DFT results

We ran PBEsol on LuAl in Pm-3m (+1.6% uniaxial strain along [001]) (remark: without LO-TO splitting) and found that its ω_max(Γ) is 239 cm⁻¹.

When Al₂B₄As₃Sb₃ in No. 156 is calculated with PBEsol, the c33 is 218.1 GPa, the c44 is 50.79 GPa, the Poisson's ratio ν_H in the Hill approximation is 0.224, the H_V (empirical estimate) is 9.460 GPa, the polycrystalline longitudinal sound velocity is 5.891 km s⁻¹ and the shear sound speed (polycrystalline) is 3.514 km s⁻¹.

We ran BLYP on Nb2Re3 in C2/m and found that its mean atomic volume is 17 Å³ per atom.

When rock-salt NaBr in Fm-3m is calculated with PBEsol, the mean atomic volume is 26 Å³ per atom. As measured, it has a volume of 26.64 Å³/atom (diffraction).

We ran SevenNet-l3i5+D3(BJ) (machine-learned potential) on ordered Mg₀.₇₅Hg₀.₂₅O in No. 156 and found that its formation energy per atom is -2.0 eV atom⁻¹.

We ran EV93 on NaHTe in C2 and found that its electron band mass is 0.62 mₑ.

When Cs₂Pb₂I₂Cl₃Br in No. 38 is calculated with r2SCAN, the density ρ is 4.620 g/cm³, the mean nearest-neighbour distance is 3.129 Å, the lattice constant a is 6.383 Å, the unit cell dimension b is 11.39 Å, the cell parameter along the c axis is 11.08 Å and the mean bond length at the Cl site for 2-fold coordination is 2.879 Å.

We ran HSE06 on NbIrAgAl in F-43m (remark: doubtful) and found that its computed smallest valence-to-conduction band gap at the same k-point is 1.350 eV.

When ordered CdSe₀.₅Te₀.₅ in No. 156 is calculated with HSE06, the computed smallest valence-to-conduction band gap at the same k-point is 0.996 eV.

We ran r2SCAN+D3(BJ)-ATM on Na₂SiS₃ in No. 36 (cell parameters taken from Ag₂SiS₃) (remark: without LO-TO splitting) and found that its ω_max(Γ) is 652 cm⁻¹.

When ZrS₂ in No. 186 (ε_[11-20] = +2%, uniaxial) is calculated with PET-OMat-S+D3(BJ) (machine-learned potential), the lowest zone-centre optic mode frequency (negative when imaginary) is 29.27 cm⁻¹.

When Cs₃KAg₂P₂ in No. 6 is calculated with PBEsol, the shear sound speed (polycrystalline) is 1.317 km s⁻¹ and the Debye temperature derived from elastic moduli is 138.5 K.

When Y₂ZrP₃ in No. 139 ((001) in-plane biaxial strain of +1%, no out-of-plane cell relaxation) is calculated with r2SCAN, the mean nearest-neighbour distance is 2.717 Å, the minimum first-shell coordination distance d_min of Zr is 2.677 Å and the longest Zr bond length in the first coordination shell is 2.800 Å.

When SrPtGe₃ in No. 107 is calculated with HSE06 (remark: doubtful: it includes the strain energy of another functional's geometry), the formation energy per atom is -0.7 eV atom⁻¹.

When SrAg₂GaSn in No. 44 is calculated with PET-OMAD-S (machine-learned potential), the mean atomic volume is 23 Å³ per atom.

When Hg₆STe₅ in No. 21 (cell parameters taken from Cd₆STe₅) is calculated with r2SCANh (remark: doubtful: the k-points may have missed a band edge, or a crossing of bands), the computed smallest valence-to-conduction band gap at the same k-point is 0.165 eV.

When La₂RhC in No. 71 is calculated with optB88-vdW, the formation energy per atom is -0.3 eV atom⁻¹.

When MgCN2 in R-3m (+2% uniaxial strain along [0001]) is calculated with r2SCAN, the lowest zone-centre optic mode frequency (negative when imaginary) is 254.3 cm⁻¹ and the basal-plane (⊥ c) lattice thermal conductivity at room temperature is 24.23 W m⁻¹ K⁻¹.

When InGa2AlP4 in P-42m (+0.5% biaxial strain in the (001) plane) is calculated with MS2, the computed VBM–CBM gap is 1.8 eV.

When SrZn₂Bi₂ in No. 164 is calculated with r2SCAN, the mean atomic volume is 29 Å³ per atom.

We ran r2SCAN on WMoSn in I4/mmm (at 3 GPa) and found that its lowest zone-centre optic mode frequency (negative when imaginary) is 66.63 cm⁻¹.

We ran optB88-vdW on ScPt₂Ag in No. 123 and found that its mean atomic volume is 17 Å³ per atom.

We ran rigid-ion Morse (force field) on CaGeO3 perovskite in Pnma and found that its mean atomic volume is 10 Å³ per atom. Experiment gives CaGeO3 (Pnma) a volume of 10.32 Å³/atom (diffraction).

When BGa₃Al₄N₈ in No. 156 is calculated with DD-PBE0, the computed smallest valence-to-conduction band gap at the same k-point is 4.814 eV.